Calculated properties

Within DFT-r2SCAN, L12 ScGa3 (Pm-3m) is found to have a cell volume per atom of 17 Å³/atom. In the lab, ScGa3 (Pm-3m) shows a volume of 17.17 Å³/atom (diffraction). monoclinic MgMnZnN3 (Cc, #9) (biaxial ε∥ = +1.2%, (100) plane) was studied in DFT-PBE, where its cell volume per atom equals 12 Å³/atom. Mn5Si3-type Zr5Si3 was studied in PET-MAD-S 1.6 (machine-learned potential), where its cell volume per atom equals 19 Å³/atom. Measurements on it find a volume of 18.71 Å³/atom (diffraction). Within DFT (LDA), a nanosheet of tungsten(IV) telluride (biaxial in-plane strain ε = -0.75%) is found to have an ionization potential of 4.8 eV.